{"formula": "orthorhombic ScLaO3", "sg": "Pnma", "xc": "PBE", "lattice constant a [Å]": 5.834, "lattice constant b [Å]": 8.142, "lattice constant c [Å]": 5.696, "experimental value": "a = 5.791, b = 8.095, c = 5.68 Å (diffraction, on the paper's own axes)"}
{"formula": "Y2C electride", "sg": "R-3m", "xc": "r2SCAN+D3", "lattice constant a [Å]": 3.604, "lattice constant c [Å]": 18.267, "experimental value": "a = 3.617, c = 17.96 Å (anti-CdCl2 type)"}
{"formula": "IrHo", "sg": "Pm-3m", "xc": "PBE", "lattice constant a [Å]": 3.410, "experimental value": "a = 3.383 Å (CsCl type)"}
{"formula": "Na2Zn3Se4O12", "sg": "C2/c", "xc": "HSE06", "lattice constant a [Å]": 12.547, "lattice constant b [Å]": 6.725, "lattice constant c [Å]": 14.734, "cell angle β [degrees]": 90.00}
{"formula": "chalcopyrite AlAgS2", "xc": "revTPSS", "lattice constant a [Å]": 5.739, "lattice constant c [Å]": 10.321, "experimental value": "a = 5.707, c = 10.28 Å (chalcopyrite, 298 K)"}
{"formula": "Mo3Zn2O8", "sg": "P63mc", "xc": "revPBE+D3", "lattice constant a [Å]": 5.777, "lattice constant c [Å]": 9.942, "experimental value": "a = 5.759, c = 9.903 Å (diffraction)"}
{"formula": "rock-salt ZrN", "sg": "Fm-3m", "xc": "r2SCAN+rVV10", "lattice constant a [Å]": 4.577, "experimental value": "a = 4.57 Å"}
{"formula": "dolerophanite (Cu2O5S)", "xc": "revPBE+D3", "lattice constant a [Å]": 9.382, "lattice constant b [Å]": 6.352, "lattice constant c [Å]": 7.662, "cell angle β [degrees]": 122.04, "experimental value": "a = 9.37, b = 6.319, c = 7.639 Å (on the paper's own axes)"}
{"formula": "Magnéli phase Ti4O7", "xc": "HSEsol", "lattice constant a [Å]": 5.553, "lattice constant b [Å]": 6.901, "lattice constant c [Å]": 7.044, "cell angle α [degrees]": 64.28, "cell angle β [degrees]": 71.09, "cell angle γ [degrees]": 75.11, "experimental value": "a = 5.593 Å (X-ray diffraction, on the paper's own axes)"}
{"formula": "tetragonal Pt2Si", "xc": "BLYP", "lattice constant a [Å]": 4.020, "lattice constant c [Å]": 6.177, "experimental value": "a = 3.933, c = 5.91 Å"}
{"formula": "Tl2BiP2S7", "sg": "C2/c", "xc": "r2SCAN+D3", "remark": "D3 may have made this false", "lattice constant a [Å]": 23.060, "lattice constant b [Å]": 6.698, "lattice constant c [Å]": 18.547, "cell angle β [degrees]": 120.98}
{"formula": "Hf3Si2", "sg": "P4/mbm", "xc": "revTPSS", "lattice constant a [Å]": 6.986, "lattice constant c [Å]": 3.607, "experimental value": "a = 7 Å (U3Si2 type)"}
{"formula": "cubic SnCsCl3", "sg": "Pm-3m", "xc": "HSE06+D3", "lattice constant a [Å]": 5.521, "experimental value": "a = 5.589 Å (powder XRD)"}
{"formula": "Sn3CdCs2Se8", "sg": "P212121", "xc": "vdW-DF-cx", "lattice constant a [Å]": 7.911, "lattice constant b [Å]": 12.533, "lattice constant c [Å]": 18.457, "experimental value": "a = 7.934, b = 12.734, c = 18.539 Å (293 K, diffraction, on the paper's own axes)"}
{"formula": "KSb5S8", "sg": "Pc", "xc": "revPBE+D3", "lattice constant a [Å]": 7.968, "lattice constant b [Å]": 19.098, "lattice constant c [Å]": 11.648, "cell angle β [degrees]": 130.71}
{"formula": "yellow-phase SnCsI3", "xc": "PBEsol", "lattice constant a [Å]": 10.375, "lattice constant b [Å]": 4.685, "lattice constant c [Å]": 17.557, "experimental value": "a = 10.35, b = 4.763, c = 17.684 Å (300 K, X-ray diffraction, on the paper's own axes)"}